Simulation summary

Formula  Symmetry  System  Functional  Remark  Result  observed
cubic MgNiPdSc  F4̄3m  neutral palladium vacancy, 32-atom cell, from the pure elements  MACE-MPA-0 (machine-learned potential)  -  E_f 1.83 eV  -
cubic MgNi₄Zn  F4̄3m  indium substituting for zinc, 1 in 4  HSE  -  ΔE_sub -0.28 eV  -
monoclinic Ge₃La₂Pt₂  P2₁/m  potassium substituting for lanthanum (9-fold site), 1 in 8  GGA-PBEsol  -  ΔE_sub 2.62 eV  -
orthorhombic As₂GaIn₄Sb₃  Imm2  -  GGA-PBEsol  -  volume per atom 30.8 Å³ per atom  -
CoPTe  P21/c  (110) surface, 12.2 Å film  WC  doubtful: it includes the strain energy of another functional's geometry  surface energy σ 1.33 J/m^2  -
orthorhombic Au₄S₃Tl₂  Pmmn  nickel substituting for gold (site 2 of 2), 1 in 16  r²SCAN  -  ΔE_sub 0.61 eV  -
trigonal Cd₂SSe  P3m1  (112̄0) surface, 4.2 Å film  LDA  -  electron affinity (EA) 3.94 eV  -
cerium dicarbide  -  (110)-cut slab, about 10 Å thick, with Ca for the outermost Ce  GGA-PBEsol  -  work function Φ 3.19 eV  -
cubic LaPt  Fm3̄m  (110) surface, 8.4 Å film  vdW-DF-cx  -  density of states N(E) averaged over approximately EF ± 0.2 eV 0.668 states/eV per atom  -
CdSe  P42/mnm  -  r²SCAN  -  volume per atom 30.3 Å³ per atom  CdSe (P63mc): volume 28.05 Å³/atom (diffraction)
tetragonal Hf₄In₅Mg  P4/mmm  (101) surface, 12.2 Å film  GGA-PBEsol  -  density of states N(E) averaged over approximately EF ± 0.2 eV 0.749 states/eV per atom  -
orthorhombic PbTe₄Zn₂  Fmm2  -  r²SCAN  -  lattice parameter a 8.515 Å; cell parameter along the b axis 8.529 Å; c lattice constant 12.57 Å; theoretical density 6.170 g/cc; average nearest-neighbour interatomic distance 2.692 Å; Pb–neighbour distance averaged over the 4 closest atoms 2.928 Å  -